First-principles data

compound & space group & system & method & remark & result & experiment \\
\hline
NaPt$_{2}$Se$_{3}$ & R$\bar{3}$m & - & DFT (r2SCAN) & - & E$_{f}$ -0.67 eV/atom & - \\
ScSb$_{3}$STe$_{5}$ & R3m & - & r²SCAN+rVV10 & - & crystallographic density D$_{x}$ 5.920 g/cm^3; mean NN distance 2.915 angstrom; a-axis lattice constant 4.181 angstrom; lattice constant c 60.03 angstrom; average distance from the Sc site to its 6 nearest neighbors 2.937 angstrom & - \\
La2NiCu & Amm2 & - & DFT (r2SCAN) & - & lowest Γ-point phonon frequency excluding acoustic modes (imaginary reported as negative) 61.24 cm-1 & - \\
TiNiCo$_{4}$ & F$\bar{4}$3m & using the TiIrCo$_{4}$ cell parameters & rev-vdW-DF2 & doubtful & net spin moment 0.91 Bohr magnetons per atom & - \\
Fe$_{7}$Pt & Im$\bar{3}$m & - & DFT (r2SCAN) & - & crystallographic density D$_{x}$ 9.861 g/cm^3; mean NN distance 2.521 angstrom; a-axis lattice constant 5.822 angstrom; average distance from the Pt site to its 8 nearest neighbors 2.521 angstrom & - \\
Zr3VRu4 & Im-3m & - & PBEsol+DMFT & - & maximum long-time d-shell magnetic moment in the paramagnetic phase 1.056 μ_B; largest instantaneous d-shell moment m$_{inst}$ 2.112 μ_B; m*/m$_{band}$ 1.561 & - \\
CsRb2Ir3S6 & Cm & -2% biaxial strain in the (001) plane & DFT-PBEsol & - & lowest Γ-point phonon frequency excluding acoustic modes (imaginary reported as negative) 70.75 cm-1 & - \\
HgBe3S2Te2 & Cm & - & DFT-PBEsol & - & Be-site bond distance averaged over the first neighbor shell 2.143 angstrom & - \\
BaIrCoB$_{2}$ & I$\bar{4}$m2 & - & HSEsol & - & D(E) averaged from about 0.4 eV below to about 0.4 eV above E$_{F}$ 0.176 states/eV per atom & - \\
marcasite-type RuSb$_{2}$ & - & - & DFT-PBEsol & - & volume 21.0 Å³ per atom & volume 21.05 Å³/atom (diffraction) \\
Rb2NaRhI4Br2 & C2/m & at 2 GPa & DFT (r2SCAN) & - & static dielectric constant κ 8.4 & - \\
NbSb2 & Immm & - & hybrid DFT (HSE06) & - & volume 24.1 Å³ per atom & NbSb2 (C2/m): volume 22.35 Å³/atom (diffraction) \\
ScZnGaAl & Pmmm & - & mBEEF & - & volume 17.0 Å³ per atom & - \\
BaSrTe$_{2}$ & R$\bar{3}$m & [11$\bar{2}$0] axis strained uniaxially by +1.5% & DFT-PBEsol & - & energy difference ΔE with respect to the unstrained lattice 1.058 meV per atom; longitudinal stress in uniaxial tension (+) or compression (−) 0.583 GPa & - \\
Ta$_{2}$Nb$_{2}$CN$_{3}$ & Pmm2 & - & PET-OMat-S (machine-learned potential) & - & lowest Γ-point phonon frequency excluding acoustic modes (imaginary reported as negative) 115.7 cm-1 & - \\
Li2SnGeSe3S & Cm & +1.6% biaxial strain in the (100) plane, other dimensions held & DFT (r2SCAN) & without LO-TO splitting & highest Γ-point phonon frequency 346 cm-1 & - \\